Within PBEsol, cubic Hf3N4 [I-43d] is found to have a volume of 10.5 Å³ per atom. Measurements on it find a volume of 10.75 Å³/atom (diffraction).
plattnerite (PbO2) was studied in LAK, where its lattice constant a equals 5.038 Å and its lattice constant c equals 3.451 Å. When it is measured, a = 4.961, c = 3.385 Å (β, rutile structure, powder diffraction).
Within PBEsol, stibnite-type Bi2S3 (r2SCAN+rVV10 optimized structure) (remark: on the structure from r²SCAN+rVV10, of the electrons alone, at long wavelengths) is found to have a refractive index of 3.74 and a birefringence of 0.557.
L12 PdAu3 was studied in MS2, where its energy of formation equals -0.07 eV per atom. In the lab, PdAu3 (alloy, Fm-3m) shows a formation enthalpy of -32 kJ/mol (298 K, direct reaction calorimetry).
L12 LaPd3 [Pm-3m] was studied in PBE, where its volume equals 18.9 Å³ per atom. As measured, it has a volume of 18.89 Å³/atom (diffraction).
Cs2AgBiCl6 double perovskite [Fm-3m] was studied in rVV10, where its lattice constant a equals 10.818 Å. In experiments on it, a = 10.775 Å (powder X-ray diffraction at room temperature).
Within RPBE, BaCuSeF [P4/nmm] is found to have a lattice constant a of 4.320 Å and a lattice constant c of 9.378 Å. Measurements on it find a = 4.239, c = 9.122 Å.
Co1 O3 Ti1 [R-3] was studied in PBE (remark: without LO-TO splitting), where its top optical phonon equals 636 cm⁻¹. When Co1 O3 Ti1 (R-3) is measured, the highest zone-centre phonon is 693 cm⁻¹ (ilmenite, single crystal, 300 K, polarized Raman scattering).
Co3O4 [Fd-3m] was studied in LDA, where its lattice constant a equals 7.890 Å. Measurements on it find a = 8.089 Å (powder X-ray diffraction).
S3 Sn1 Zr1 [Pnma] was studied in rVV10 (remark: without LO-TO splitting), where its top optical phonon equals 319 cm⁻¹. Experiment gives it a highest zone-centre phonon of 331.5 cm⁻¹ (single crystal, 5 K, Raman).
Within LAK, HoRh [Pm-3m] is found to have a lattice constant a of 3.442 Å. In the lab, it shows a = 3.387 Å (CsCl type).
Within LAK, orthorhombic LaScO3 [Pnma] (structure from r2SCAN relaxation) is found to have a calculated least direct gap of 4.71 eV. In the lab, it shows a band gap of 6.0 eV (onset of optical conductivity).
I6 Te1 Tl2 [P21/c] was studied in revPBE (remark: it relaxed far from the starting structure), where its energy of formation equals -0.41 eV per atom.
Within HSE06, half-Heusler TiPtSn is found to have a volume of 19.5 Å³ per atom. Measurements on it find a volume of 19.48 Å³/atom (diffraction).
Cu1 O4 S1 [Pnma] was studied in BLYP (remark: in its own antiferromagnetic order), where its net moment equals 0.00 μB per atom.
CrB-type YSi was studied in r2SCANh, where its energy of formation equals -0.91 eV per atom. In the lab, it shows a formation enthalpy of -135 kJ/mol (298 K).
Cu6 La4 Mn1 S10 [P-1] was studied in r2SCAN+rVV10, where its lattice constant a equals 6.548 Å, its lattice constant b equals 7.283 Å, its lattice constant c equals 8.787 Å, its cell angle α equals 83.53 degrees, its cell angle β equals 74.29 degrees and its cell angle γ equals 89.92 degrees.
K2 S5 Sn2 [C2/c] (r2SCAN+rVV10 optimized structure) was studied in G0W0@r2SCAN, where its calculated band gap equals 2.84 eV. As measured, K2 S5 Sn2 (C2/c) has a band gap of 2.36 eV (monoclinic).
B4 Mn1 [P21/c] was studied in PBE, where its energy of formation equals -0.29 eV per atom.
Within an optimally tuned hybrid with spin-orbit coupling, spinel CdIn2O4 [Fd-3m] (on the r2SCAN structure) is found to have a calculated band gap of 2.98 eV.
Within LAK, Rh2 Sn1 V1 [I4/mmm] (remark: in its own antiferromagnetic order) is found to have a net moment of 0.00 μB per atom.
marcasite-type OsAs2 was studied in r2SCAN+rVV10, corrected for spin-orbit coupling, where its energy of formation equals -0.28 eV per atom.
I4 S1 Tl6 [P4/mnc] (r2SCAN+rVV10 optimized structure) was studied in G0W0@r2SCAN, plus r2SCAN's shift by spin-orbit coupling, where its calculated band gap equals 2.36 eV. As measured, it has a band gap of 2.04 eV.
Within revTPSS, demicheleite-(I) (BiSI) [Pnma] is found to have a volume of 31.0 Å³ per atom. Experimentally, it has a volume of 29.62 Å³/atom (diffraction).
Within r2SCAN+D3, orthorhombic Sb2S3 is found to have an isotropic shear modulus of 16.9 GPa, an isotropic Young's modulus of 42.2 GPa, an isotropic Poisson's ratio of 0.250, an elastic constant C11 of 33.0 GPa, an elastic constant C12 of 16.1 GPa and an elastic constant C13 of 12.3 GPa.
NaCaB5O6(OH)6·5H2O [P-1] was studied in PBE0, where its lattice constant a equals 6.663 Å, its lattice constant b equals 8.830 Å, its lattice constant c equals 12.866 Å, its cell angle α equals 105.01 degrees, its cell angle β equals 90.30 degrees and its cell angle γ equals 109.50 degrees.
B2 LuIr was studied in PBE, where its energy of formation equals -0.89 eV per atom. Experimentally, it has a formation enthalpy of -171 kJ/mol (298 K, high temperature calorimetry).
Within BEEF-vdW, B1 Fe1 O4 Pb1 [Pnma] is found to have an energy of formation of -1.69 eV per atom.
CdCl2-type NiI2 was studied in PBE, where its volume equals 32.8 Å³ per atom.
K2S [Fm-3m] was studied in optB88-vdW, where its lattice constant a equals 7.355 Å. As measured, K2S (Fm-3m) has a = 7.39 Å (fluorite, X-ray diffraction).
Within PBE+U, scheelite-type BaMoO4 [I41/a] (remark: the highest of several in any direction) is found to have a LO phonon at Γ of 881 cm⁻¹.
Within r2SCAN+rVV10, LaTe3 [Cmcm] is found to have an energy of formation of -1.25 eV per atom.